Formula, Space group, System, Theory, Remark, Result, measured
HfFeS2, P-31m, -, r2SCAN, not the ground state, density of states N(E) averaged over approximately EF ± 0.4 eV 0.614 states/eV per atom; electron spin polarization in an energy window around EF -28.41 %; max. Γ phonon freq. (computed cell) 380.2 cm-1; largest local spin magnetic moment μ_spin 3.012 μB, -
LaFe2C2, Fmmm, -, HSE06, -, density of states N(E) averaged over approximately EF ± 0.4 eV 0.321 states/eV per atom, -
Ta3NbTi2C6, P3m1, -, HISS, -, density of states N(E) averaged over approximately EF ± 0.4 eV 0.225 states/eV per atom, -
NbRh2Al3, P4/mmm, -, HSE06, -, density of states N(E) averaged over approximately EF ± 0.4 eV 0.281 states/eV per atom; max. Γ phonon freq. (computed cell) 415.9 cm-1, -
LuZrTi4Co6, I4/mmm, -, r2SCAN, -, density of states N(E) averaged over approximately EF ± 0.4 eV 0.507 states/eV per atom; electron spin polarization in an energy window around EF 57.27 %; largest local spin magnetic moment μ_spin 1.383 μB, -
ordered Cd0.5Hg0.5Se, P4/mmm, -, HSE03, -, density of states N(E) averaged over approximately EF ± 0.4 eV 0.256 states/eV per atom; max. Γ phonon freq. (computed cell) 153.1 cm-1, -
V9Ti2Re, Cmmm, -, rMS-RPBEl, -, density of states N(E) averaged over approximately EF ± 0.4 eV 1.451 states/eV per atom, -
Mn3Pt, P4mm, -, PBEsol, not the ground state, density of states N(E) averaged over approximately EF ± 0.4 eV 1.080 states/eV per atom; max. Γ phonon freq. (computed cell) 276.4 cm-1; largest local spin magnetic moment μ_spin 2.297 μB, "Mn3Pt (cubic, Pm-3m): ordered moment 3 μB (for Mn, 77 K)"
Al5Ga, C2, -, r²SCAN+SOC, -, density of states N(E) averaged over approximately EF ± 0.4 eV 0.198 states/eV per atom, -
WZrC2, P-6, in the WTiC2 lattice, r2SCAN, -, density of states N(E) averaged over approximately EF ± 0.4 eV 0.493 states/eV per atom, -
LaTi2Rh2, Fmmm, -, optB88-vdW, -, density of states N(E) averaged over approximately EF ± 0.4 eV 0.921 states/eV per atom, -
TaNbAu8, Cmmm, -, HSE06, -, density of states N(E) averaged over approximately EF ± 0.4 eV 0.377 states/eV per atom, -
BaCuGe3, Fmm2, -, LDA, -, density of states N(E) averaged over approximately EF ± 0.4 eV 0.239 states/eV per atom, -
TaF4 (tantalum(IV) fluoride), Fmmm, -, vdW-DF2, -, density of states N(E) averaged over approximately EF ± 0.4 eV 0.605 states/eV per atom, -
Ni3InSn2, Cmmm, -, PBEsol, -, density of states N(E) averaged over approximately EF ± 0.4 eV 0.420 states/eV per atom, -
Au5Ge, P-1, -, rMS-RPBEl, -, density of states N(E) averaged over approximately EF ± 0.4 eV 0.333 states/eV per atom, -
YSn3Sb4, Pm-3m, -, LDA, -, density of states N(E) averaged over approximately EF ± 0.4 eV 0.550 states/eV per atom, -
ordered Al0.25Ga0.75Te, Pm-3m, -, HISS, -, density of states N(E) averaged over approximately EF ± 0.4 eV 0.339 states/eV per atom, -
Y3GeSe2, C2/m, -, PBEsol, -, density of states N(E) averaged over approximately EF ± 0.4 eV 0.305 states/eV per atom; max. Γ phonon freq. (computed cell) 214.7 cm-1, -
BaSrCoPdN, Imma, -, PBEsol, -, density of states N(E) averaged over approximately EF ± 0.4 eV 0.473 states/eV per atom; shear modulus (VRH average) 33.60 GPa; isotropic Young's modulus in the Voigt–Reuss–Hill (VRH) scheme 87.35 GPa; max. Γ phonon freq. (computed cell) 865.0 cm-1; Voigt-Reuss-Hill Poisson ratio ν_VRH 0.300; longitudinal wave speed cL in a polycrystal 4.264 km/s, -
GdSc4, I4/mmm, -, PBEsol+U, -, density of states N(E) averaged over approximately EF ± 0.4 eV 1.664 states/eV per atom; largest local spin magnetic moment μ_spin 7.033 μB, -
Co2AgAl2, C2/m, -, HSE06, -, density of states N(E) averaged over approximately EF ± 0.4 eV 0.225 states/eV per atom; electron spin polarization in an energy window around EF 9.24 %; largest local spin magnetic moment μ_spin 1.938 μB, -
MgAl2B6, R-3m, -, HSE12, -, density of states N(E) averaged over approximately EF ± 0.4 eV 0.074 states/eV per atom, -
pyrochlore Lu2V2O7, -, uniaxial strain ∥ [110]: -1.2%, r²SCAN+D3(BJ), -, density of states N(E) averaged over approximately EF ± 0.4 eV 0.217 states/eV per atom; electron spin polarization in an energy window around EF 99.97 %; largest local spin magnetic moment μ_spin 0.883 μB; energy relative to the unstrained structure 1.253 meV per atom; longitudinal stress in uniaxial tension (+) or compression (−) -3.083 GPa, "unstrained Lu2V2O7 (Fd-3m): ordered moment 0.97 μB (powder, for V, 5 K, SQUID saturation moment per V)"
Ba8CuAu3, C2/m, -, PBEsol, -, density of states N(E) averaged over approximately EF ± 0.4 eV 0.902 states/eV per atom; max. Γ phonon freq. (computed cell) 102.7 cm-1; alloy formation enthalpy from the I4/mmm parent compounds Ba2Cu and Ba2Au 0.301 meV per atom, -
BaPtAu4, Cmmm, -, r2SCAN, -, density of states N(E) averaged over approximately EF ± 0.4 eV 0.284 states/eV per atom; max. Γ phonon freq. (computed cell) 173.0 cm-1; alloy formation enthalpy from the P6/mmm parent compounds BaPt5 and BaAu5 -41.98 meV per atom, -
Zr5S2Se6Te2, P3m1, -, r²SCAN+rVV10, -, density of states N(E) averaged over approximately EF ± 0.4 eV 0.212 states/eV per atom; shear modulus (VRH average) 22.20 GPa; isotropic Young's modulus in the Voigt–Reuss–Hill (VRH) scheme 54.31 GPa; second-order elastic constant C11 108.1 GPa; second-order elastic constant C12 23.11 GPa; second-order elastic constant C13 9.50 GPa, -
Mn2FePt9, P-3m1, -, optB88-vdW, -, density of states N(E) averaged over approximately EF ± 0.4 eV 0.798 states/eV per atom; electron spin polarization in an energy window around EF 1.13 %; largest local spin magnetic moment μ_spin 3.679 μB, -
FeIr3, P4/mmm, "biaxial ε∥ = +2.4%, (110) plane", PBEsol, -, density of states N(E) averaged over approximately EF ± 0.4 eV 1.116 states/eV per atom; max. Γ phonon freq. (computed cell) 215.7 cm-1; largest local spin magnetic moment μ_spin 2.522 μB; energy relative to the unstrained structure 31.08 meV per atom; average in-plane stress (tensile positive) 14.68 GPa, -
Ta2Ru3VN6, P-6m2, on the lattice of Ta2Nb3VN6, LAK, -, density of states N(E) averaged over approximately EF ± 0.4 eV 0.736 states/eV per atom, -
Y4HfZrN6, C2/m, -2.4% biaxial strain in the (001) plane, r2SCAN, -, density of states N(E) averaged over approximately EF ± 0.4 eV 0.181 states/eV per atom; energy relative to the unstrained structure 22.41 meV per atom; average in-plane stress (tensile positive) -11.46 GPa, -
GdIr3Pt2, Cmmm, -, r²SCAN+SOC, -, density of states N(E) averaged over approximately EF ± 0.4 eV 0.765 states/eV per atom; largest local spin magnetic moment μ_spin 6.752 μB; largest magnitude of the atomic orbital moment μL 0.010 μB, -